1. Cd3Zn2Te5 (R3m), -1.5% uniaxial strain along [11-20]: vdW-DF-cx computed lowest direct band-gap energy E$_{dir}$ 0.539 eV [measured: Zn0.40Cd0.60Te (alloy, F-43m): band gap = 1.84 eV (film, 4.5 K, exciton photoluminescence plus binding energy)]
2. HfI$_{6}$Ru (P$\bar{3}$1m, No. 162), +1.5% biaxial strain parallel to (0001): HLE16 computed lowest direct band-gap energy E$_{dir}$ 1.299 eV